Na₂CuF₄ [P2₁/c]; r2SCAN; maximum site-projected spin moment 0.759 Bohr magnetons
Ag₂MnSnS₄ [I-42m]; PBEsol; maximum site-projected spin moment 3.986 Bohr magnetons
TiTaO₄ [P-42₁m], under biaxial strain of -2.25% in the (001) plane, other dimensions fixed; r2SCAN; maximum site-projected spin moment 0.775 Bohr magnetons; strain energy 20.77 meV atom⁻¹; average in-plane stress (σxx + σyy)/2 (tensile > 0) -13.09 GPa
WCrO₆ [P4/mmm], -1% equibiaxial strain in (001); PBEsol+U (remark: doubtful); maximum site-projected spin moment 0.458 Bohr magnetons
BaSrLaRuO6 [R3]; AM05; maximum site-projected spin moment 1.875 Bohr magnetons
FePd [Pm-3m]; PBEsol (remark: not the ground state); maximum site-projected spin moment 3.039 Bohr magnetons [observed: FePd (P4/mmm): ordered moment = 3.01 μB (for Fe, extrapolated from room temperature to 0 K, by neutron diffraction)]
Mn₂AsCl [P4mm]; PBEsol+SOC; maximum site-projected spin moment 3.470 Bohr magnetons
NaCr₂NbO₆ [R3]; PBE+U; maximum site-projected spin moment 2.960 Bohr magnetons
CsVF₅ [Pmc2₁]; r2SCAN; maximum site-projected spin moment 0.960 Bohr magnetons
CuMn₂AsSe₄ [Cm]; LDA; maximum site-projected spin moment 3.696 Bohr magnetons
Ag₅MnO₄ [Pmn2₁]; PBE+U; maximum site-projected spin moment 3.810 Bohr magnetons
CrFe₁₁Si₄ [R-3m]; PBE; maximum site-projected spin moment 2.580 Bohr magnetons
Cr₂F₃Cl₃, freestanding sheet, +2.4% in-plane uniaxial strain perpendicular to the shortest lattice vector; PBE; maximum site-projected spin moment 3.048 Bohr magnetons
Ni₂Pb₃O₈ [C2]; PBE+U; maximum site-projected spin moment 1.760 Bohr magnetons
KV₂O₅ [Pmmn]; r2SCAN; maximum site-projected spin moment 0.610 Bohr magnetons
CuCrO₂ [C2/m], +0.5% equibiaxial strain in (001); PBEsol; maximum site-projected spin moment 2.675 Bohr magnetons; strain energy 0.205 meV atom⁻¹; average in-plane stress (σxx + σyy)/2 (tensile > 0) 0.955 GPa [observed: unstrained CuCrO2 (R-3m): ordered moment = 2.8 μB (single crystal, for Cr, 5 K, neutron diffraction)]
CrSb₃Fe₂O₉ [C2/m]; r2SCAN; maximum site-projected spin moment 3.980 Bohr magnetons
LiCuVO₄ [Imma]; r2SCAN; maximum site-projected spin moment 0.652 Bohr magnetons [observed: ordered moment = 0.31 μB (orthorhombically distorted inverse spinel, single crystal, for Cu, elastic neutron diffraction)]
ZnFeCoO4 [P4122]; r2SCAN; maximum site-projected spin moment 4.120 Bohr magnetons
LaCoAsO [P4/nmm], under 4 GPa pressure; HSE06; maximum site-projected spin moment 0.818 Bohr magnetons
KLiMn₃O₇ [Fmmm]; PBE+U; maximum site-projected spin moment 3.180 Bohr magnetons
VSn₃O₈ [P2]; PBE+U; maximum site-projected spin moment 1.002 Bohr magnetons
Ca3FeNiO6 [R-3c]; r2SCAN; maximum site-projected spin moment 4.040 Bohr magnetons
Y₃TiO₆ [P-62m]; HSE06; maximum site-projected spin moment 0.757 Bohr magnetons